Simulation summary

Q: What does DFT-PBE give for TiTaRuCo intermetallic [P4mm, #99] ((110) biaxial strain, ε = +3%) (remark: doubtful)?
A: The N(E) within ~0.2 eV of E$_{F}$ is 0.729 states/eV per atom, the maximum local spin moment is 1.321 Bohr magnetons and the strain energy is 23.74 meV/atom.

Q: What does DFT (r2SCAN) give for cubic SrRuO3 [Pm-3m] (at 10 GPa)?
A: The N(E) within ~0.2 eV of E$_{F}$ is 0.228 states/eV per atom, the spin polarization near the Fermi level is -64.96 % and the maximum local spin moment is 1.436 Bohr magnetons.
In experiments on SrRuO3 (Pnma) at ambient pressure, the ordered moment is 1.4 μB (for Ru, neutron powder diffraction).

Q: What does CHGNet 0.3.0+D3(BJ) (machine-learned potential) give for KLiBi$_{2}$O$_{6}$ (potassium lithium bismuth oxide) [R32, #155] (-3% uniaxial deformation along [1$\bar{1}$00])?
A: The strain energy is 1.007 meV/atom and the uniaxial stress σ (positive in tension) is -3.340 GPa.

Task: estimate the DFT-PBEsol result for Ni$_{8}$GeSi$_{3}$ [Imm2, #44].
Answer: unit-cell edge length a 3.895 Å, b-axis lattice constant 9.881 Å, lattice parameter c 6.754 Å, density 8.004 g/cm³, average nearest-neighbor distance 2.312 Å and minimum first-shell distance around Ni 2.220 Å

Q: What does MACE-MPA-0 (machine-learned potential) give for Hf$_{2}$ZrSnO$_{8}$ (hafnium zirconium tin oxide) [C2/m, #12]?
A: The lowest zone-center optical phonon frequency (negative if imaginary) is 89.44 1/cm.

Task: estimate the PET-MAD-S 1.6 (machine-learned potential) result for beta-Ga2Se3 [Cc] (-0.75% biaxial strain in the (001) plane).
Answer: strain energy 0.699 meV/atom and average in-plane stress (tensile positive) -0.622 GPa

Q: What does DFT-PBEsol give for Tl$_{2}$BC$_{2}$ [I4/mmm, #139]?
A: The cell volume per atom is 14.9 Å³ per atom.

Task: estimate the DFT (r2SCAN) result for CeTi2Ge2Sb [P4mm].
Answer: N(E) within ~0.2 eV of E$_{F}$ 1.082 states/eV per atom, spin polarization near the Fermi level 59.15 % and maximum local spin moment 1.035 Bohr magnetons

Q: What does DFT-PBE give for Hf$_{2}$WTiO$_{8}$ (hafnium tungsten titanium oxide) [Cmmm, #65] (remark: doubtful)?
A: The N(E) within ~0.4 eV of E$_{F}$ is 0.509 states/eV per atom.

Q: What does PET-OMat-S+D3(BJ) (machine-learned potential) give for Na2SbNO6 [R32]?
A: The lowest zone-center optical phonon frequency (negative if imaginary) is 80.12 1/cm.

Q: What does GFN1-xTB (tight binding) give for WC-type vanadium nitride (+2% uniaxial deformation along [1$\bar{1}$00])?
A: The strain energy is 3.246 meV/atom and the uniaxial stress σ (positive in tension) is 5.446 GPa.

Q: What does DFT-PBE give for CsAuO (cesium gold oxide) [Cmcm, #63]?
A: The formation energy from the elements is -0.82 eV/atom.

Q: What does PET-MAD-S 1.6 (machine-learned potential) give for GeSnSTe [P4/mmm, #123] (at 2 gigapascals)?
A: The cell volume per atom is 25.6 Å³ per atom.

Task: estimate the DFT-PBEsol result for A15 V$_{3}$As ((110) biaxial strain, ε = +0.5%).
Answer: cell volume per atom 12.9 Å³ per atom

Task: estimate the PET-OMAD-S (machine-learned potential) result for TaNbN$_{2}$ (tantalum niobium nitride) [Pm, #6].
Answer: formation energy from the elements -1.36 eV/atom

Task: estimate the DFT-PBE result for GeHf$_{3}$O$_{8}$ [Cmmm, #65].
Answer: formation energy from the elements -3.01 eV/atom

Task: estimate the SevenNet-l3i5+D3(BJ) (machine-learned potential) result for Bi$_{8}$Se$_{9}$ (bismuth selenide) [R$\bar{3}$m, #166].
Answer: incompressibility 38 GPa

Q: What does EAM (force field) give for Ag$_{3}$Al$_{5}$ intermetallic [Amm2, #38]?
A: The cell volume per atom is 16.7 Å³ per atom.

Task: estimate the EAM (force field) result for silver (Ag) [Cmcm, #63].
Answer: ΔE vs. FCC 130.3 meV/atom

Task: estimate the DFT-PBEsol result for wurtzite lithium fluoride ((11$\bar{2}$0) biaxial strain, ε = +1%).
Answer: out-of-plane strain normal to (11$\bar{2}$0) -1.024 %

Task: estimate the WC result for InBiS$_{2}$ (indium bismuth sulfide) [P3m1, #156].
Answer: calculated smallest direct gap 1.660 eV

Q: What does hybrid DFT (HSE06) give for a sheet of cesium sulfide (Cs$_{2}$S)?
A: The calculated energy band gap is 1.92 eV.

Task: estimate the SCAN result for In$_{3}$Ag$_{5}$O$_{4}$ (indium silver oxide) [Cmmm, #65].
Answer: N(E) within ~0.4 eV of E$_{F}$ 0.165 states/eV per atom

Task: estimate the Stillinger-Weber (force field) result for ZnHg$_{3}$Te$_{4}$ (zinc mercury telluride) [Cm, #8].
Answer: VRH shear modulus G 15.86 GPa, E$_{VRH}$ 42.57 GPa, Poisson's ratio from the Hill-averaged bulk and shear moduli 0.342, longitudinal sound speed in the polycrystalline material 2.957 km/s, polycrystalline transverse sound velocity 1.447 km/s and θ$_{D}$ from the mean sound velocity 152.0 K

Task: estimate the SCAN result for hafnium germanate (HfGeO$_{4}$) [P$\bar{4}$m2, #115] (at 20 gigapascals).
Answer: cell volume per atom 9.5 Å³ per atom
In experiments on HfGeO4 (I41/a) at ambient pressure, the volume is 10.34 Å³/atom (diffraction).

Q: What does DFT-PBEsol give for MgPbPAs [R3m]?
A: The formation energy from the elements is -0.02 eV/atom.

Task: estimate the DFT-PBE result for yttrium hexaboride (YB$_{6}$) [Pm$\bar{3}$m, #221].
Answer: N(E) within ~0.2 eV of E$_{F}$ 0.120 states/eV per atom

Q: What does DFT-PBE give for TaNb$_{2}$N$_{3}$ (tantalum niobium nitride) [P$\bar{6}$m2, #187] ((0001) in-plane biaxial strain of +2.25%, no out-of-plane cell relaxation)?
A: The N(E) within ~0.2 eV of E$_{F}$ is 0.097 states/eV per atom.

Q: What does DFT-PBEsol give for β-magnesium arsenide [P$\bar{3}$m1, #164] ((10$\bar{1}$0) in-plane biaxial strain of +2%, no out-of-plane cell relaxation)?
A: The average nearest-neighbor distance is 2.685 Å, the minimum first-shell distance around Mg is 2.629 Å and the longest Mg bond length in the first coordination shell is 2.958 Å.

Task: estimate the DFT-PBEsol result for Sc$_{2}$TaNbO$_{8}$ (scandium tantalum niobium oxide) [P2, #3].
Answer: cell volume per atom 11.6 Å³ per atom

Q: What does DFT-PBE give for VFeNi$_{6}$ intermetallic [Fm$\bar{3}$m, #225]?
A: The calculated energy band gap is 0.00 eV.

Q: What does DFT-PBEsol give for GeSi$_{3}$O$_{8}$ [C2, #5] ((001) biaxial strain, ε = -0.8%)?
A: The cell volume per atom is 14.5 Å³ per atom.